DFT results

DFT-r2SCAN predicts that Ba2OTe (space group P4/nmm) has a modulus of rigidity of 17 GPa and a Young's modulus (Y) of 44 GPa.
r²SCAN+rVV10 predicts that Y2BeC2 (space group I4/mmm) has a modulus of rigidity of 46 GPa and a Young's modulus (Y) of 122 GPa.
DFT-r2SCAN predicts that Co3Ga2Y (space group Cmmm) has a modulus of rigidity of 69 GPa and a Young's modulus (Y) of 174 GPa.
r²SCAN+rVV10 gives AlAs2Ca3NaSe2 (space group C2/c) a modulus of rigidity of 34 GPa and a Young's modulus (Y) of 83 GPa.
Experimentally, Zr2Ni (I4/mcm) has a Young's modulus of 76.82 GPa (polycrystal, film, nanoindentation). DFT-r2SCAN gives C16 Zr2Ni (space group I4/mcm) a modulus of rigidity of 18 GPa and a Young's modulus (Y) of 52 GPa.
r²SCAN+rVV10 gives AsIr2P3 (space group P21) a modulus of rigidity of 135 GPa and a Young's modulus (Y) of 332 GPa.
DFT-r2SCAN gives Zr5In2C3H2 (space group P3m1) a modulus of rigidity of 69 GPa and a Young's modulus (Y) of 176 GPa.
DFT-r2SCAN predicts that TaFeAs (space group F-43m) has a modulus of rigidity of 110 GPa and a Young's modulus (Y) of 281 GPa.
DFT (LDA) predicts that GeNi2Si (space group Pmn21) has a modulus of rigidity of 81 GPa and a Young's modulus (Y) of 211 GPa.
DFT-r2SCAN predicts that Hf3Li2Te7 (space group R3) has a modulus of rigidity of 16 GPa and a Young's modulus (Y) of 40 GPa.
r²SCAN+rVV10 predicts that Na2SSe3SiZn (space group P1) has a modulus of rigidity of 15 GPa and a Young's modulus (Y) of 40 GPa.
r²SCAN+D4 gives PtTe4Zn (space group P2/m) a modulus of rigidity of 29 GPa and a Young's modulus (Y) of 75 GPa.